DFT results

Compound	Symmetry	System	Functional	Remark	Result	measured
Nb₃CN₂	I4/mmm, No. 139	-	WC	-	D(E) averaged from about 0.2 eV below to about 0.2 eV above E_F 0.444 states/eV per atom	-
strontium monosilicide	Cmcm, No. 63	-	PBEsol	-	D(E) averaged from about 0.2 eV below to about 0.2 eV above E_F 0.389 states/eV per atom; avg. Fermi velocity v_F 3.596 10⁵ m/s; orientationally averaged unscreened plasma frequency 2.574 eV; mean ρ_0 × λ over crystal directions 33.58 10⁻¹⁶ Ω m²	-
TiAl3-type Ga₃Nb	-	on the lattice of NbAl3	LDA	-	D(E) averaged from about 0.2 eV below to about 0.2 eV above E_F 0.157 states/eV per atom; avg. Fermi velocity v_F 3.458 10⁵ m/s	-
perovskite NiLaO₃	R3̄c, No. 167	-	PBEsol	-	D(E) averaged from about 0.2 eV below to about 0.2 eV above E_F 0.358 states/eV per atom; spin polarization near the Fermi level -23.74 %; largest local magnetic moment (spin contribution) 0.189 Bohr magnetons	-
SnPd₂Au	P6̄m2, No. 187	-	vdW-DF-cx	doubtful: it relaxed to a cell whose proportions differ from the given one's by over 8%	D(E) averaged from about 0.2 eV below to about 0.2 eV above E_F 0.362 states/eV per atom; avg. Fermi velocity v_F 6.389 10⁵ m/s	-
L10 PtZn	P4/mmm	-	LDA	-	D(E) averaged from about 0.2 eV below to about 0.2 eV above E_F 0.209 states/eV per atom; avg. Fermi velocity v_F 11.55 10⁵ m/s	-
dinickel silicide	I4/mmm, No. 139	-	PBE	-	D(E) averaged from about 0.2 eV below to about 0.2 eV above E_F 0.454 states/eV per atom; avg. Fermi velocity v_F 5.984 10⁵ m/s	-
face-centered tetragonal indium	-	+1.2% uniaxial strain along [100]	LDA	-	D(E) averaged from about 0.2 eV below to about 0.2 eV above E_F 0.428 states/eV per atom; avg. Fermi velocity v_F 15.46 10⁵ m/s; orientationally averaged unscreened plasma frequency 11.04 eV; mean ρ_0 × λ over crystal directions 6.735 10⁻¹⁶ Ω m²	unstrained In (I4/mmm): plasma energy 10.9 eV (unrestricted Drude plus two-Lorentz fit)
VTa	Pm3̄m, No. 221	-	PBE	-	D(E) averaged from about 0.2 eV below to about 0.2 eV above E_F 1.732 states/eV per atom; avg. Fermi velocity v_F 4.190 10⁵ m/s	-
AlB2-type yttrium diboride	-	at 6 GPa	r2SCAN	-	D(E) averaged from about 0.2 eV below to about 0.2 eV above E_F 0.283 states/eV per atom; avg. Fermi velocity v_F 6.529 10⁵ m/s; orientationally averaged unscreened plasma frequency 5.300 eV; ab-plane unscreened plasma frequency 5.518 eV; free-carrier plasma energy in the c direction 4.837 eV; mean ρ_0 × λ over crystal directions 11.88 10⁻¹⁶ Ω m²	-
NbRuGe2	I-4m2	-	PBEsol	-	D(E) averaged from about 0.2 eV below to about 0.2 eV above E_F 0.747 states/eV per atom; avg. Fermi velocity v_F 4.018 10⁵ m/s	-
cubic lanthanum dihydride	-	-	PBE	-	D(E) averaged from about 0.2 eV below to about 0.2 eV above E_F 0.319 states/eV per atom; avg. Fermi velocity v_F 5.065 10⁵ m/s	-
SnCu₃	Fm3̄m, No. 225	on the lattice of Cu3Al	PBE	-	D(E) averaged from about 0.2 eV below to about 0.2 eV above E_F 0.191 states/eV per atom; avg. Fermi velocity v_F 13.14 10⁵ m/s	-
Re	Im-3m	-	r2SCAN	-	D(E) averaged from about 0.2 eV below to about 0.2 eV above E_F 0.913 states/eV per atom; avg. Fermi velocity v_F 8.260 10⁵ m/s; orientationally averaged unscreened plasma frequency 11.14 eV; mean ρ_0 × λ over crystal directions 3.655 10⁻¹⁶ Ω m²; structural energy difference ΔE relative to the hcp phase 268.3 meV atom⁻¹	-
TiRuNiSi2	I-4m2	-	PBEsol	-	D(E) averaged from about 0.2 eV below to about 0.2 eV above E_F 0.581 states/eV per atom; G_Hill 75.36 GPa; VRH-averaged elastic modulus E 199.8 GPa; C11 263.2 GPa; C12 153.9 GPa; C13 138.0 GPa	-
AlSc₂C₂	I4/mmm, No. 139	-	r2SCAN	-	D(E) averaged from about 0.2 eV below to about 0.2 eV above E_F 0.510 states/eV per atom; orientationally averaged unscreened plasma frequency 4.449 eV; ab-plane unscreened plasma frequency 4.536 eV; free-carrier plasma energy in the c direction 4.271 eV; mean ρ_0 × λ over crystal directions 11.63 10⁻¹⁶ Ω m²; ρλ figure of merit for basal-plane transport 12.31 10⁻¹⁶ Ω m²	-
TiTaAl2	I4/mmm	-	PBEsol	-	D(E) averaged from about 0.2 eV below to about 0.2 eV above E_F 0.618 states/eV per atom; avg. Fermi velocity v_F 4.401 10⁵ m/s; G_Hill 73.48 GPa; VRH-averaged elastic modulus E 188.4 GPa; C11 188.5 GPa; C12 143.1 GPa	-
scandium monogermanide	Cmcm, No. 63	-	PBEsol	-	D(E) averaged from about 0.2 eV below to about 0.2 eV above E_F 0.501 states/eV per atom; orientationally averaged unscreened plasma frequency 3.912 eV; mean ρ_0 × λ over crystal directions 15.40 10⁻¹⁶ Ω m²	-
alpha-tin	-	-1.6% uniaxial strain along [110]	SCAN	-	D(E) averaged from about 0.2 eV below to about 0.2 eV above E_F 0.079 states/eV per atom	-
beta-lithium aluminide	Fd3̄m, No. 227	+1% biaxial strain in the (001) plane	PBEsol	-	D(E) averaged from about 0.2 eV below to about 0.2 eV above E_F 0.178 states/eV per atom; avg. Fermi velocity v_F 5.651 10⁵ m/s; orientationally averaged unscreened plasma frequency 3.039 eV; ab-plane unscreened plasma frequency 3.191 eV; free-carrier plasma energy in the c direction 2.711 eV; mean ρ_0 × λ over crystal directions 32.23 10⁻¹⁶ Ω m²	-
MoNb₂CN₂	P6̄m2, No. 187	-	PBE	-	D(E) averaged from about 0.2 eV below to about 0.2 eV above E_F 0.320 states/eV per atom	-
HfTa₃C₄	P4/mmm, No. 123	on the lattice of Ta3TiC4	PBE	-	D(E) averaged from about 0.2 eV below to about 0.2 eV above E_F 0.296 states/eV per atom	-
AgTi	P3̄m1, No. 164	-	PBE	-	D(E) averaged from about 0.2 eV below to about 0.2 eV above E_F 0.868 states/eV per atom; avg. Fermi velocity v_F 2.412 10⁵ m/s	-
Ti	P6/mmm	at 6 GPa	LDA	doubtful: the average over energy may be far from the value at the Fermi level itself, and can even change the other way	D(E) averaged from about 0.2 eV below to about 0.2 eV above E_F 0.946 states/eV per atom	-
rock-salt zirconium carbide	-	-	PBE	-	D(E) averaged from about 0.2 eV below to about 0.2 eV above E_F 0.154 states/eV per atom; avg. Fermi velocity v_F 5.639 10⁵ m/s	-
CsCl-type ZnY	-	+1% biaxial strain in the (001) plane	PBEsol	-	D(E) averaged from about 0.2 eV below to about 0.2 eV above E_F 1.134 states/eV per atom; avg. Fermi velocity v_F 2.915 10⁵ m/s; orientationally averaged unscreened plasma frequency 4.125 eV; ab-plane unscreened plasma frequency 4.199 eV; free-carrier plasma energy in the c direction 3.972 eV; mean ρ_0 × λ over crystal directions 10.30 10⁻¹⁶ Ω m²	-
perovskite MgCNi₃	-	-1% biaxial strain in the (001) plane	LDA	-	D(E) averaged from about 0.2 eV below to about 0.2 eV above E_F 0.840 states/eV per atom; strain energy per atom 2.890 meV atom⁻¹; average in-plane normal stress (+ tensile, − compressive) -4.421 GPa	-
fcc lanthanum	-	-1% biaxial strain in the (001) plane	WC	-	D(E) averaged from about 0.2 eV below to about 0.2 eV above E_F 1.749 states/eV per atom; avg. Fermi velocity v_F 4.777 10⁵ m/s	-
Al₂CaSi₂	P3̄m1, No. 164	-	AM05	-	D(E) averaged from about 0.2 eV below to about 0.2 eV above E_F 0.147 states/eV per atom	-
AlB2-type tantalum diboride	P6/mmm, No. 191	at 4 GPa	PBEsol	-	D(E) averaged from about 0.2 eV below to about 0.2 eV above E_F 0.316 states/eV per atom; avg. Fermi velocity v_F 9.031 10⁵ m/s; orientationally averaged unscreened plasma frequency 9.339 eV; ab-plane unscreened plasma frequency 9.213 eV; free-carrier plasma energy in the c direction 9.586 eV; mean ρ_0 × λ over crystal directions 5.605 10⁻¹⁶ Ω m²	-
hexagonal SnPt	-	-	PBE	-	D(E) averaged from about 0.2 eV below to about 0.2 eV above E_F 0.383 states/eV per atom; avg. Fermi velocity v_F 10.01 10⁵ m/s	-
AlMg	Fd3̄m, No. 227	-	r2SCAN	-	D(E) averaged from about 0.2 eV below to about 0.2 eV above E_F 0.411 states/eV per atom; avg. Fermi velocity v_F 10.46 10⁵ m/s	-